Calculated properties

| Crystal | Space group | Case | Method | Remark | Result | experiment |
|---|---|---|---|---|---|---|
| As<sub>2</sub>Se<sub>3</sub> | - | neutral Se vacancy (site 2 of 3) in a sheet, 30-atom supercell, As-rich conditions | PBE | doubtful | E<sub>f</sub> 1.15 eV | - |
| BaPbSn2O6 | Pmm2 | - | optB86b-vdW+U | - | conduction-band effective mass 0.22 m_0 | - |
| TiNbGe<sub>4</sub> (titanium niobium germanide) | F222, #22 | Ta-for-Ti substitution, 25% Ta-doped | MS2 | - | DOS near E<sub>F</sub> (about ±0.4 eV) 0.364 states/eV per atom | - |
| ZrTi<sub>7</sub>N<sub>4</sub> (zirconium titanium nitride) | Amm2, #38 | (0 1 0) facet, thickness t = 10.5 Å | PBE | - | WF 3.57 eV | - |
| CaHCl (11-20) surface | P6<sub>3</sub>/mmc, #194 | thickness t = 5.8 Å | HSE06@PBE | - | CBM depth below vacuum 1.10 eV | - |
| ZnAl<sub>3</sub>C<sub>3</sub> (zinc aluminum carbide) | R3m, #160 | (11-20) facet, thickness t = 6.8 Å | PBEsol | - | DOS near E<sub>F</sub> (about ±0.2 eV) 0.456 states/eV per atom | - |
| NaAlGe (sodium aluminum germanide) | P4/nmm, #129 | (1 0 0) facet, thickness t = 12.4 Å | MS2 | - | DOS near E<sub>F</sub> (about ±0.2 eV) 0.065 states/eV per atom | - |
| Nb<sub>6</sub>BC<sub>3</sub> | Amm2, #38 | - | PET-OMAD-S (machine-learned potential) | - | heat of formation -0.39 eV per atom | - |
| TaN (tantalum nitride) | P6<sub>3</sub>/mmc, #194 | (10-10) facet, thickness t = 10.2 Å | r2SCAN+SOC | - | DOS near E<sub>F</sub> (about ±0.2 eV) 0.363 states/eV per atom | - |
| Ba3SrBi2 | Immm | - | PET-OMAD-S (machine-learned potential) | - | compression modulus 23 GPa | - |
| Mo<sub>2</sub>CoS<sub>4</sub> (molybdenum cobalt sulfide) | C2/m, #12 | (1 0 0) facet, thickness t = 16.9 Å | RPBE | doubtful: it includes the strain energy of another functional's geometry | surface energy per unit area 2.17 J m-2 | - |
| Mg<sub>3</sub>Se<sub>2</sub>Te | P-3m1, #164 | neutral interstitial Cu atom, periodic cell with 54 atoms | mBJ | - | calculated largest spacing between adjacent energy levels near the Fermi level 1.152 eV; calculated occupied-unoccupied gap 0.000 eV | - |
| Nb<sub>2</sub>CN (11-20) surface | P3m1, #156 | thickness t = 6.5 Å | PET-OMat-S (machine-learned potential) | - | surface energy per unit area 1.44 J m-2 | - |
| Mg-W compound MgW | Cmmm, #65 | - | PBE | doubtful | average band velocity magnitude at E<sub>F</sub> 4.351 10⁵ m/s | - |
| PbCdTe2 | R-3m | - | PET-OMat-S (machine-learned potential) | - | arithmetic mean of the Voigt and Reuss shear moduli 14.93 GPa; Young's modulus E in the Hill approximation 39.90 GPa; elastic constant C<sub>11</sub> 58.89 GPa; elastic constant C<sub>12</sub> 30.92 GPa; elastic constant C<sub>13</sub> 31.53 GPa; elastic constant C<sub>33</sub> 60.10 GPa | - |
| Ta<sub>5</sub>As<sub>4</sub> (tantalum arsenide) | I4/m, #87 | (1 1 0) facet, thickness t = 20.8 Å | PBE | doubtful: it includes the strain energy of another functional's geometry | surface energy per unit area 1.00 J m-2 | - |
| Hg<sub>2</sub>PI | R3m, #160 | - | PBE+D3(BJ) | - | a-axis lattice constant 4.380 Å; c lattice constant 23.02 Å; density 7.284 g cm⁻³; mean NN distance 2.618 Å; mean interlayer spacing ⟨d⟩ 7.672 Å | - |
| Bi2Sb2S3Se3 | Cm | - | PBE+D3(BJ) | - | a-axis lattice constant 6.948 Å; b-axis lattice constant 4.012 Å; c lattice constant 18.70 Å | - |
| CuAlAsI | R3m, #160 | 2D form, 2L | PBE+D4 | - | DOS near E<sub>F</sub> (about ±0.2 eV) 0.352 states/eV per atom | - |
| GeBi<sub>2</sub>Se<sub>4</sub> | R3m, #160 | 2D form, number of layers: 1 | rVV10 | doubtful | CBM depth below vacuum 4.96 eV | - |
| YLuSi2O7 | C2 | neutral O interstitial, 33-atom cell | PBE0 | - | calculated largest spacing between adjacent energy levels near the Fermi level 7.317 eV; calculated occupied-unoccupied gap 7.317 eV | - |
| Co<sub>2</sub>GeSi (1 0 0) surface | P2<sub>1</sub>, #4 | thickness t = 8.9 Å | PBEsol | - | WF 4.59 eV | - |
| delta-GaSe | P63mc | - | LDA | - | conduction-band effective mass 0.09 m_0 | GaSe (phase not stated): electron mass = 0.3 m_e (along c, direct-gap conduction band minimum) |
| HfN | P63/mmc | - | SevenNet-0 (machine-learned potential) | - | mean atomic volume 11.7 Å³/atom | HfN (Fm-3m): volume = 11.53 Å³/atom (diffraction) |